AlCuTi2 (Pmmm)
functional: r²SCAN
volume: 15 Å3/atom

Nb2SC (Imm2)
functional: PET-MAD-S 1.6 (machine-learned potential)
volume: 14 Å3/atom

AlGa3SeS3 (P3m1)
functional: MACE-MPA-0+D3(BJ) (machine-learned potential)
volume: 23 Å3/atom

ScGaN2 (R-3m)
functional: MACE-MPA-0 (machine-learned potential)
volume: 11 Å3/atom

BrGe2N (Pmn21)
functional: LDA
volume: 18 Å3/atom

AlGaN2 (Pmn21)
functional: PBEsol
volume: 11 Å3/atom

Ga2SeTe (R3m)
functional: PBE+D3(BJ)
volume: 27 Å3/atom

Al2GaO6Sc (P21/c)
functional: PBE
volume: 10 Å3/atom

L10 NiFe (P4/mmm)
functional: PET-OMat-S (machine-learned potential)
volume: 11 Å3/atom
expt.: volume 11.49 Å³/atom (diffraction)

Zr2SiGe (Pmmm)
functional: PET-OMAD-S (machine-learned potential)
volume: 18 Å3/atom

As3Ga2In2P (Fmm2)
functional: PBEsol
volume: 25 Å3/atom

alpha-cristobalite O2Si (P41212)
functional: Tersoff (force field)
volume: 15 Å3/atom
expt.: volume 14.11 Å³/atom (10 K, diffraction)